Ba3Ir2NiO9 (P63/mmc): theory against experiment

Lattice constant a. Calculations give 5.797 Å with PBE+U. In the lab it is 5.764 Å (6-layer polytype, single crystal, 301 K, single-crystal X-ray diffraction).

Lattice constant c. Calculations give 14.33 Å with PBE+U. In the lab it is 14.308 Å (6-layer polytype, single crystal, 301 K, single-crystal X-ray diffraction).